compound & symmetry & functional & average volume per atom [Å³ per atom] & expt. \\
\hline
tetragonal Cr₅Si₃ & - & vdW-DF-cx & 11.5 & volume = 12.18 Å³/atom (diffraction) \\
Ti₃O₅(OH)₂ & C2/m & DFT-PBEsol & 11.5 & volume = 11.31 Å³/atom (300 K, diffraction) \\
rock-salt HfN & Fm-3m & revPBE+D3 & 11.4 & volume = 11.53 Å³/atom (diffraction) \\
α-WC & - & PET-OMat (a learned potential that was trained on PBE), at its own relaxed structure and not DFT's & 10.6 & volume = 10.38 Å³/atom (300 K, diffraction) \\